- hexagonal LiO in P63/mmc, -3% biaxial strain in the (10-10) plane: SCAN calculated band gap 3.20 eV; vs measured: unstrained LiO (P63/mmc): optical gap 3.0 eV (powder, 295 K, UV/Vis diffuse reflectance)
- ordered Cs0.75Na0.25Te in Immm, [001] axis strained uniaxially by -0.8%: B1WC calculated band gap 1.19 eV
- SnGaBO4 in Pnma: GW (G0W0@r2SCAN) calculated band gap 4.53 eV
- NaBaLaBr6 in P3: GW (G0W0@HSE06) calculated band gap 6.63 eV
- Ti3Fe2Pd in P4/mmm: WC calculated band gap 0.00 eV
- Hf5MoCo4 in P4/mmm: MS-PBEl calculated band gap 0.00 eV
- Al3N2As in I-4m2, (001) biaxial strain, ε = -0.75%: hybrid DFT (HSE06) calculated band gap 0.00 eV
- BaSrNb2O6 in Fm-3m: PBEsol+DMFT calculated band gap 0.00 eV
- HgZnSn2Sb4 in Aem2: hybrid DFT (HSE06) calculated band gap 0.00 eV
- WO3 in Pbcn, at 12 GPa: r2SCANh calculated band gap 2.86 eV; vs measured: WO3 (P21/c) at ambient pressure: band gap 2.7 eV
- Y3RuSn3Ge2 in P-62m: DFT (PBEsol) calculated band gap 0.00 eV
- TaSn2Pt2Te10 in C2/m: r2SCAN+D3(BJ) calculated band gap 0.00 eV
- CuAgC8N6 in Cm: rev-vdW-DF2 calculated band gap 2.79 eV
- CaK2I4 in C2/m: evGW0@r2SCAN calculated band gap 6.27 eV
- SrAuAs in P-6m2, (0001) biaxial strain, ε = +1.6%: DFT (r2SCAN) calculated band gap 0.00 eV
- Fe3PdPtNi7 in Pmmm: hybrid DFT (HSE06) calculated band gap 0.00 eV